First-principles data

OFR2 gives MoTa2W3 (P4/mmm) (remark: doubtful: it includes the strain energy of another functional's geometry) a formation energy from the elements of -0.1 eV/atom.
r²SCAN predicts that Au1 Cl1 Cs2 I2 Rb2 (P2/m) has a ⟨ε_∞⟩ of 2.781 and an isotropically averaged refractive index n(λ → ∞) of 1.668.
r2SCAN0 predicts that Ga3 In1 P4 (P3m1) (biaxially strained by -2.4% in the (10-10) plane) has an atomic volume of 21 Å^3/atom.
GGA-PBEsol predicts that Al2 In3 Sb1 Te6 (C2/m) has an average distance from Sb to its 6 nearest neighbors of 3.054 Å and an average distance from Al to its 6 nearest neighbors of 2.856 Å.
SCAN predicts that Al1 Au1 Hf1 (F-43m) has an electron effective mass of 0.38 m₀.
HSE gives Ba1 La2 Pt1 (R3m) (remark: without LO-TO splitting) a highest optical phonon frequency at Γ of 127 cm-1.
PET-MAD-S 1.6 (machine-learned potential) predicts that NbMoRuPt (Pmmm) has an atomic volume of 15 Å^3/atom.
GGA-PBEsol gives titanite-type CaGe2O5 (C2/c) (+2% biaxial strain in the (001) plane) (remark: without LO-TO splitting) a highest optical phonon frequency at Γ of 824 cm-1.
TM gives TiAl (Pmma) a D(E) averaged from about 0.4 eV below to about 0.4 eV above E_F of 0.924 states/eV per atom.
HISS predicts that Au1 Mg1 Pt1 Sc1 (F-43m) has a C44 of 57.20 GPa, a ν (Hill average) of 0.342, a v_L (polycrystal) of 3.986 km s⁻¹, an isotropic aggregate V_S of 1.954 km s⁻¹ and a Debye temperature Θ_D from the average sound velocity of 251.2 K.
Stillinger-Weber (force field) predicts that Cd4 Te7 Zn3 (R3m) has an atomic volume of 31 Å^3/atom.
r2SCAN+SOC gives A15 Ta3Au (biaxially strained by -1% in the (001) plane) an atomic volume of 17 Å^3/atom. When unstrained Ta3Au (Pm-3n) is measured, the volume is 17.78 Å³/atom (diffraction).